At the HSE level, the (010) surface of BaFeN3 [C2/m] (4.4 Å film) (remark: doubtful) shows a calculated energy gap of 0.38 eV.
At the HSEsol level, a sheet of Ge1 S4 Se4 Sn3 [Pm, No. 6] (2-layer) shows a calculated energy gap of 1.18 eV.
According to HSE, the (100) surface of PtPd3 [I4/mmm] (3.9 Å film) has a calculated energy gap of 0.00 eV.
According to WC, Y3Cu2Ag [P4/mmm] has a calculated energy gap of 0.00 eV.
At the HSE level, the (10-10) surface of Fe3Al2Ge [P63/mmc] (12.6 Å film) shows a calculated energy gap of 0.00 eV.
According to HSE, the (11-20) face of Ag1 In1 Se1 Te1 [R3m, No. 160] (8.9 Å thick layer) has a calculated energy gap of 1.04 eV.
According to GGA-PBEsol, the (110) surface of Ti2WCu [P4/mmm] (4.5 Å film) has a calculated energy gap of 0.00 eV.
At the GGA-PBEsol level, the (111) face of L12 VRh3 (6.5 Å thick layer) shows a calculated energy gap of 0.00 eV.
At the GGA-PBEsol level, the (100) face of Pb1 Te3 [P4/nmm, No. 129] (13.4 Å thick layer) shows a calculated energy gap of 0.00 eV.
According to HSE, the (101) face of Cu1 Nb5 [P4/mmm, No. 123] (12.4 Å thick layer) has a calculated energy gap of 0.00 eV.
At the LDA level, the (100) face of Ge2 Ni1 Ti1 [P4/nmm, No. 129] (7.4 Å thick layer) shows a calculated energy gap of 0.00 eV.
At the HISS level, a (101) film of Mn2 Ta3 W1 (approx. thickness: 12 Å, orientation: {310} (parent cubic basis), substitution: Cr for outermost Mn) shows a calculated energy gap of 0.00 eV.
According to GGA-PBEsol, C1 Hf3 N5 Sc2 Y1 [Cm, No. 8] has a calculated energy gap of 0.00 eV.
According to r²SCAN, the (100) face of Os1 Te2 [Pnnm, No. 58] (5.3 Å thick layer) has a calculated energy gap of 0.00 eV.
At the HSEsol level, the (001) face of Co8 W1 [I4/mmm, No. 139] (7.0 Å thick layer) shows a calculated energy gap of 0.00 eV.
At the r²SCAN level, cotunnite PbCl2 [Pnma, No. 62] shows a calculated energy gap of 3.51 eV. As measured, it has a band gap of 4.86 eV (probably a direct gap, at an unstated temperature, from optical spectra, on microcrystals embedded in NaCl).
According to r²SCAN, the (001) face of Rh1 V1 [P2/m, No. 10] (13.0 Å thick layer) has a calculated energy gap of 0.00 eV.
According to HSE, a (001) film of Ga1 In5 Mg4 (about 14 Å thick, orientation given in the ordered crystal's axes, with mercury in place of the outermost indium) has a calculated energy gap of 0.00 eV.
At the GGA-PBEsol level, the (110) surface of CaYAuAg [F-43m] (7.6 Å film) shows a calculated energy gap of 0.00 eV.
According to MN12-SX, B2 Mg3 N6 Zn3 [I4mm, No. 107] has a calculated energy gap of 1.14 eV.
According to HSE, the (11-20) surface of Cs2Rb2HgBi2 [R-3m] (9.5 Å film) has a calculated energy gap of 0.64 eV.
At the GGA-PBEsol level, Bi3 Cd2 Ge2 P1 [C2, No. 5] shows a calculated energy gap of 0.00 eV.
According to HSEsol, a sheet of Hf1 Pt1 Se6 Sn1 [Cm, No. 8] (1-layer-thick film) has a calculated energy gap of 1.54 eV.
According to HSE06@PBE, Ge1 Se1 Sn1 Te1 [Pm, No. 6] has a calculated energy gap of 0.80 eV.
According to HISS, a sheet of Np1 O5 Se1 [P2_1/m, No. 11] (1-layer-thick film) (remark: doubtful) has a calculated energy gap of 4.53 eV.
According to HSE, the (100) face of Cu1 Rh1 Se4 [P2/m, No. 10] (9.6 Å thick layer) has a calculated energy gap of 0.00 eV.
According to r²SCAN+rVV10, Al3 Cr2 [P4_132, No. 213] has a calculated energy gap of 0.00 eV.
At the HSE level, Ag2 Cr3 O16 Sc2 W1 [P-4m2, No. 115] shows a calculated energy gap of 2.46 eV.
According to HISS, the (100) face of Br1 K3 O1 [P4/mbm, No. 127] (10.9 Å thick layer) has a calculated energy gap of 2.03 eV.
According to GGA-PBEsol, Ba3Mg3In2Ga [P-62m] has a calculated energy gap of 0.00 eV.
At the HSE12s level, a (100) film of Co1 Sn2 (≈13-Å-thick layer) shows a calculated energy gap of 0.00 eV.
At the rev-vdW-DF2 level, the (010) face of Ag1 Br1 H3 N1 [P2_1/m, No. 11] (8.9 Å thick layer) shows a calculated energy gap of 2.40 eV.